Calculated properties

Task: estimate the AM05 result for Au2HgGeTe4 (I-42m) (-0.5% uniaxial strain along [100]).
Answer: density of states within about 0.2 eV of the Fermi energy 0.150 states/eV per atom

Task: estimate the HSE06 result for Pt2Ta (I4/mmm).
Answer: density of states within about 0.2 eV of the Fermi energy 0.298 states/eV per atom and mean carrier speed at the Fermi energy 6.537 10⁵ m/s

Task: estimate the HSE06+D3(BJ) result for Al2B (P6_3/mmc) (on the lattice of Al2C).
Answer: calculated band-gap energy 0.00 eV

Task: estimate the HISS result for CCdN2 (I-42d) (-1.5% biaxial strain in the (100) plane).
Answer: calculated lowest direct band-gap energy E_dir 4.861 eV, E(ε) − E(0) 1.639 meV per atom and half-trace of the in-plane stress tensor (compression negative) -1.028 GPa

Q: What does BLYP give for Co5Ti (Amm2)?
A: The density of states within about 0.4 eV of the Fermi energy is 1.236 states/eV per atom, the spin polarisation in the vicinity of the Fermi level is -37.94 % and the maximum local spin moment is 1.153 μB.

Task: estimate the LAK result for alpha-Sn (+1% biaxial strain in the (110) plane).
Answer: mean atomic volume 38.6 Å3/atom
When unstrained Sn (Fd-3m) is measured, the volume is 34.19 Å³/atom (diffraction).

Task: estimate the PBEsol result for O5PbZnZr (P-1).
Answer: elastic Debye temperature θD 377.1 K

Task: estimate the HSE06 result for Cl6NaRbTe (P312) (-1.2% uniaxial strain along [1-100]).
Answer: calculated lowest direct band-gap energy E_dir 3.983 eV

Task: estimate the r2SCAN result for AgAuZnCl4 (I-4).
Answer: ΔEf -0.74 eV atom⁻¹

Q: What does r2SCAN give for Mo2Si (P-3m1)?
A: The mean atomic volume is 14.6 Å3/atom.

Task: estimate the PBEsol result for TaW4 (I4/m).
Answer: density of states within about 0.2 eV of the Fermi energy 0.373 states/eV per atom

Task: estimate the HISS result for HgPbTe2 (Pmn2_1) (at 1 GPa).
Answer: mean atomic volume 33.0 Å3/atom

Task: estimate the PBEsol result for GeMg2O6Ti (R3).
Answer: harmonic mean of the directional hole effective masses 1.541 m_e, Voigt–Reuss–Hill shear modulus 90.04 GPa, Young's modulus E in the Hill approximation 230.7 GPa, highest Γ-point phonon frequency of the simulation cell 693.9 cm^-1, energy of mixing ΔE_mix (reference states: MgTiO3 and MgGeO3, both in space group R-3) 25.17 meV per atom and Hill-averaged Poisson ratio 0.281

Task: estimate the GW (G0W0 from PBEsol) result for Ba2Nb2O7 (C2/m).
Answer: calculated band-gap energy 5.75 eV

Q: What does HSE06 give for BaPtZn (P6_3/mmc)?
A: The B0 is 53 GPa.

Task: estimate the LDA result for Cd2Pb2S3Se (R-3m) (+1.2% shear strain between [1-100] and [0001]).
Answer: calculated lowest direct band-gap energy E_dir 0.702 eV